| Compound | Symmetry | Theory | Remark | Energy of formation [eV/atom] | experiment |
|---|---|---|---|---|---|
| CsLi2RhCl6 | R-3 | MACE-MPA-0 (machine-learned potential) | - | -1.51 | - |
| HfZrInGa | P4mm | AM05+SOC | doubtful: it includes the strain energy of another functional's geometry | -0.43 | - |
| HgSiN2 | I-42d | DFT (PBEsol) | - | -0.37 | - |
| LaTaNbRu3 | I4/mmm | r²SCAN+SOC | - | -0.33 | - |
| MgPdO3 | P6_322 | DFT (PBEsol) | - | -1.26 | - |
| ordered In0.5Ga0.5Bi | Pmm2 | HSE06 hybrid DFT | doubtful: it includes the strain energy of another functional's geometry | 0.07 | - |
| Pt2NiAl3 | R3m | mBEEF | doubtful: it includes the strain energy of another functional's geometry | -0.79 | - |
| Ca2Cu3Sn | R-3m | SevenNet-l3i5 (machine-learned potential) | - | -0.24 | - |
| Fr2AgAu5S4 | P-1 | HSE06 hybrid DFT | doubtful: it includes the strain energy of another functional's geometry | -0.53 | - |
| ordered GaSb0.2As0.8 | I-4m2 | r²SCAN+D4+SOC | - | -0.38 | - |
| ZrTa2Ru | P4mm | DFT-LDA | - | -0.24 | - |
| CaH2S2 | P-3m1 | r²SCAN+D3(BJ) | - | -1.10 | - |
| Ti3Au2NiGaAl2 | Amm2 | HSE06 hybrid DFT | - | -0.53 | - |
| RhAu2Zn3 | P4/mmm | HSE06 hybrid DFT | doubtful: it includes the strain energy of another functional's geometry | -0.38 | - |
| Al3Zr | P4/mmm | r²SCAN+rVV10 | doubtful: it includes the strain energy of another functional's geometry | -0.16 | Al3Zr (D023 tetragonal (tI16), I4/mmm): formation enthalpy -206.4 kJ/mol, or -0.5348 eV/atom (298 K, solution calorimetry in liquid Al) |
| Al4N3As | Pmm2 | r2SCAN meta-GGA | - | -1.09 | - |
| ZrS2 | Fd-3m | HSE06 hybrid DFT | - | -1.74 | ZrS2 (trigonal, P-3m1): formation enthalpy -569 kJ/mol |
| Ga5P2As2Sb | Imm2 | PET-OMAD-S (machine-learned potential) | - | -0.29 | - |
| Ba3MgAg2 | P4/mmm | PET-MAD-S 1.6 (machine-learned potential) | - | -0.20 | - |
| ScCuSn | P6_3mc | r²SCAN-L | - | -0.54 | - |
| Nb2ZrC3 | Immm | PET-MAD-S 1.6 (machine-learned potential) | - | -0.81 | - |
| ScInN | R-3m | DFT (PBEsol) | - | -0.98 | - |
| CsRb3Tl2Ag2Te4 | Pm | OFR2 | - | -0.68 | - |
| YAu2Al2 | I4/mmm | DFT-LDA | - | -0.79 | - |
| FeCo2In4 | I4/mmm | MACE-MPA-0 (machine-learned potential) | - | 0.15 | - |
| Rb2CN2 | C2/m | PET-OMat-S (machine-learned potential) | - | -0.52 | - |
| Li6AsO5I | F-43m | RPA@r²SCAN | - | -2.03 | - |
| CdZr3N4 | I4/mmm | MACE-MPA-0 (machine-learned potential) | - | -1.20 | - |
| Al2GaN3 | R3 | rev-vdW-DF2 | doubtful: it includes the strain energy of another functional's geometry | -1.26 | - |
| Zn3PCl2I | Pm | MACE-MPA-0+D3(BJ) (machine-learned potential) | - | -0.79 | - |
| InB2P2Sb | P3m1 | r2SCAN meta-GGA | - | 0.17 | - |
| In3GaN2SbP | Cm | DFT (PBEsol) | - | 0.08 | - |